Simulation summary

[PET-OMat-S (machine-learned potential)] trigonal hafnium zirconium niobium nitride HfZrNbN3 (space group P3m1, no. 156): lowest zone-centre optic mode frequency (negative when imaginary) = 114.1 cm-1
[DFT (LDA)] trigonal ordered Mg0.5Hg0.5S (space group P3m1, no. 156): lowest zone-centre optic mode frequency (negative when imaginary) = 37.89 cm-1
[DFT-PBEsol] hexagonal Y3PdNiCuIn3 (space group P-6, no. 174): lowest zone-centre optic mode frequency (negative when imaginary) = 88.97 cm-1
[DFT-PBEsol] wurtzite AlP (space group P6_3mc, no. 186), -2.25% biaxial strain in (0001), no Poisson relaxation: lowest zone-centre optic mode frequency (negative when imaginary) = 91.41 cm-1, orientationally averaged electronic relative permittivity εr,∞ = 8.420, polarization-averaged long-wavelength refractive index = 2.902, optical birefringence (extraordinary minus ordinary) = 0.081 [experiment: unstrained AlP (F-43m): electronic permittivity 7.54; unstrained AlP (zincblende, F-43m): refractive index 3 (at 500 nm)]